First-principles data

crystal  symmetry  functional  remark  result  measured
rhombohedral AuGeP  R3m  r²SCAN+rVV10  -  average volume per atom 21.4 Å³/atom  -
cubic Tc$_2$RbCsCl$_6$  Fm$\bar{3}$m  hybrid DFT (HSE06)  -  calculated band-gap energy 3.20 eV  -
CsMoF3  P4/mmm  r²SCAN+U  -  formation enthalpy -2.50 eV atom⁻¹  -
Cs5Nb2S4Br9  Immm  DFT (PBE)  -  mass density 3.80 g/cm³; energy above the lowest-energy combination of other phases -14 meV per atom; cohesive energy E$_c$ 3.47 eV atom⁻¹  -
orthorhombic Ni$_2$LaB$_6$  Immm  DFT (r2SCAN)  -  average volume per atom 9.4 Å³/atom  -
half-Heusler LiMgSb  F-43m  hybrid DFT (HSE06)  -  calculated minimum vertical gap between the valence and conduction bands 2.51 eV  -
Mn3Ir4  Cmmm  DFT (r2SCAN)  -  net magnetic moment μ 0.00 μB/atom  -
cubic Ni$_{16}$Ca$_6$P$_7$  Fm$\bar{3}$m  DFT (r2SCAN)  -  calculated band-gap energy 0.00 eV  -
rhombohedral Mg$_3$Na$_2$Cl$_8$  R$\bar{3}$m  r²SCAN+rVV10  -  mass density 2.24 g/cm³; energy above the lowest-energy combination of other phases 4 meV per atom; cohesive energy E$_c$ 3.60 eV atom⁻¹  -
orthorhombic MnTlCl$_3$  Pnma  r²SCAN+U+rVV10  -  formation enthalpy -1.48 eV atom⁻¹  -
rhombohedral PbAl$_2$As$_2$S  R3m  hybrid DFT (HSE06)  -  calculated band-gap energy 1.33 eV  -
orthorhombic VRb$_2$OF$_5$  Imm2  DFT (r2SCAN)  -  mass density 2.74 g/cm³; energy above the lowest-energy combination of other phases 51 meV per atom; cohesive energy E$_c$ 4.50 eV atom⁻¹  -
tetragonal MgNaSb  P4/nmm  an optimally tuned hybrid with spin-orbit coupling  -  calculated band-gap energy 1.64 eV  -
VSiF6  P312  r²SCAN+U  -  mass density 3.68 g/cm³; energy above the lowest-energy combination of other phases 23 meV per atom  -
triclinic NbMnO$_4$  P$\bar{1}$  DFT (r2SCAN)  -  average volume per atom 11.0 Å³/atom  -
RbNaO2  Pmmn  DFT (r2SCAN)  -  net magnetic moment μ 0.00 μB/atom  -
Li2HfN2  P-3m1  DFT (PBE)  -  average volume per atom 10.1 Å³/atom  -
triclinic NiSe$_2$I$_2$Br$_4$  P$\bar{1}$  r²SCAN+rVV10  the crystal is unstable  ΔE for release of solid I -0.45 eV per I atom  -
orthorhombic GaLaO$_3$  Cmcm  hybrid DFT (HSE06)  -  calculated band-gap energy 4.34 eV  GaLaO3 (Pnma): band gap = 4.4 eV
orthorhombic Be$_2$OF$_2$  Cmc2$_1$  r²SCAN+rVV10  -  mass density 2.83 g/cm³; cohesive energy E$_c$ 5.76 eV atom⁻¹  -
rhombohedral Ge$_2$Si$_7$Cl  R$\bar{3}$m  hybrid DFT (HSE06)  -  calculated band-gap energy 1.15 eV  -
orthorhombic MnRbCs$_4$S$_4$  I222  DFT (PBE)  -  net magnetic moment μ 0.00 μB/atom  -
orthorhombic CrNaIBr$_2$  Pnma  r²SCAN+rVV10  -  formation enthalpy -1.15 eV atom⁻¹  -
CoMnMoO6  P-421m  r²SCAN+rVV10  -  average volume per atom 10.1 Å³/atom  -